Simulation summary

We ran DD-RSH-CAM on Bi2 Pb1 S4 (R-3m, rhombohedral) and found that its computed band gap is 1.31 eV. We ran DFT (LDA) on Mo1 N1 Ta1 (P4/nmm, tetragonal) (-1% uniaxial strain along [001]) and found that its computed band gap is 0.00 eV. We ran HSE06+D3(BJ) on O2 Ta1 (Fmm2, orthorhombic) and found that its computed band gap is 0.00 eV. Experiment gives O2 Ta1 (P42/mnm) a band gap of 0.3 eV (film, spectroscopic ellipsometry). When ordered Sr0.5Ca0.5O (R-3m, rhombohedral) (+1% biaxial strain in the (0001) plane) is calculated with hybrid DFT (HSE06), the computed band gap is 4.92 eV.